Calculated properties

## Sr4Bi2PN (Amm2)
DFT (PBEsol) results
formation enthalpy: -0.9 eV atom⁻¹

## Sn6C5Ge (P3m1)
DFT-LDA results
formation enthalpy: 0.8 eV atom⁻¹

## ordered Ge0.1Si0.9 (R3m), -2.25% isotropic strain within the (0001) plane
DFT (PBE) results
a: 3.799 angstrom
c-axis lattice parameter: 48.00 angstrom
density ρ: 2.703 g/cm3
mean NN distance: 2.343 angstrom
d_min(Ge–first shell): 2.360 angstrom
longest Ge–neighbour distance in the first coordination sphere: 2.416 angstrom

## Li3AlAs2Mo2O14 (P-1), uniaxial [001] strain of -2.4%
DFT (PBE) results
longest Li–neighbour distance in the first coordination sphere: 2.255 angstrom
mean transverse normal strain: 0.523 %

## BaMnSb2 (I4/mmm), uniaxial [001] strain of -0.75%
DFT (PBEsol) results
mean atomic volume: 29 Å³ per atom
measured: unstrained BaMnSb2 (I4/mmm): volume = 31.22 Å³/atom (diffraction)

## ordered MgS0.125Se0.5Te0.375 (P3m1)
DFT (PBE) results
density ρ: 3.308 g/cm3
mean NN distance: 2.620 angstrom
a: 4.359 angstrom
c-axis lattice parameter: 28.22 angstrom
mean Mg-site bond distance (CN = 4): 2.666 angstrom

## TaSbO5 (I4mm)
r²SCAN+rVV10 results
calculated VBM–CBM gap: 2.4 eV

## MnO (P42/mmc)
DFT (PBEsol) results
remark: not the ground state
density ρ: 5.425 g/cm3
mean NN distance: 1.933 angstrom
a: 2.943 angstrom
c-axis lattice parameter: 5.014 angstrom
mean Mn-site bond distance (CN = 4): 1.933 angstrom
measured: MnO (Fm-3m): density = 5.43 g/cm³ (293 K)

## GaAlN2 (P3m1), -0.75% uniaxial strain along [11-20]
PBE+SOC results
calculated E_g (direct): 3.130 eV

## InAl2As3 (P3m1), -2% isotropic strain within the (0001) plane
revPBE+D3(BJ) results
E_strained − E_unstrained: 9.392 meV atom⁻¹
average in-plane stress (tensile positive): -3.102 GPa

## ordered Bi2Se0.5S2.5, 2D sheet
DFT (PBE) results
mean NN distance: 2.631 angstrom
geometric thickness (center to center of the outermost atoms): 6.753 angstrom
a: 3.971 angstrom
unit cell dimension b: 14.83 angstrom
avg. 1NN shell distance (Bi site): 2.993 angstrom

## SnGe7 (Cm), -1% biaxial strain in the (001) plane
GFN1-xTB (tight binding) results
density of states within about 0.2 eV of the Fermi energy: 0.033 states/eV per atom
E_strained − E_unstrained: 1.807 meV atom⁻¹
average in-plane stress (tensile positive): -1.095 GPa

## rock-salt TiC (Fm-3m)
DFT (PBEsol) results
a: 4.295 angstrom
density ρ: 5.021 g/cm3
mean NN distance: 2.147 angstrom
d_min(C–first shell): 2.147 angstrom
longest C–neighbour distance in the first coordination sphere: 2.147 angstrom
measured: a = 4.328 Å (face-centred cubic), density = 4.93 g/cm³ (fcc)

## Mn2VSbTe5, sheet
MS2 results
remark: doubtful
work function: 5.2 eV

## cubic potassium hexabromostannate (Fm-3m)
AM05 results
effective mass of electrons: 0.32 m₀

## BiSbSeTe2, 2D sheet, uniaxial strain of +3.2% in the sheet plane, transverse to the shortest primitive vector
HSE06@PBE results
calculated VBM–CBM gap: 0.9 eV

## Cd2Mn3O8 (C2/m), +3% isotropic strain within the (010) plane
PET-OMat-S (machine-learned potential) results
E_strained − E_unstrained: 15.76 meV atom⁻¹
average in-plane stress (tensile positive): 6.834 GPa

## lutetium niobate (LuNbO4) (P-4m2)
DFT (PBE) results
hole effective mass (harmonic mean over directions): 1.599 m₀

## ReRu9 (P-6m2), -1% isotropic strain within the (0001) plane
DFT-LDA results
mean atomic volume: 13 Å³ per atom

## cubic diamond (carbon), +1% isotropic strain within the (110) plane
DFT (PBE) results
lowest optical-branch frequency at the BZ center (negative for an imaginary mode): 1257 cm-1

## CuPt-ordered In0.5Ga0.5P (R3m)
revPBE+D3(BJ) results
lowest optical-branch frequency at the BZ center (negative for an imaginary mode): 58.36 cm-1

## ordered Hf0.25Zr0.5Ti0.25O2 (I-42m)
optB88-vdW results
calculated E_g (direct): 3.575 eV

## PtSeTe (P3m1)
rVV10 results
DOS at the Fermi level: 0.371 states/eV per atom

## ZrSiO4 (P2)
rigid-ion Morse (force field) results
mean atomic volume: 17 Å³ per atom
measured: ZrSiO4 (I41/amd): volume = 10.94 Å³/atom (diffraction)